{"compound": "monoclinic WO3", "space_group": "P21/c", "method": "GGA-PBEsol", "remark": "without LO-TO splitting", "highest zone-center phonon frequency [cm⁻¹]": 1064}
{"compound": "SnRbAs", "space_group": "R3m, #160", "method": "r²SCAN", "remark": "without LO-TO splitting", "highest zone-center phonon frequency [cm⁻¹]": 215}
{"compound": "AlN", "space_group": "P4_2/mnm, #136", "system": "+1% biaxial strain in the (110) plane", "measured": "AlN (F-43m): highest zone-centre phonon 646 cm⁻¹ (film, infrared spectroscopic ellipsometry)", "method": "GGA-PBEsol", "remark": "without LO-TO splitting", "highest zone-center phonon frequency [cm⁻¹]": 792}
{"compound": "Sr2Ge", "space_group": "Fm-3m, #225", "method": "PET-OMAD-S (machine-learned potential)", "remark": "without LO-TO splitting", "highest zone-center phonon frequency [cm⁻¹]": 120}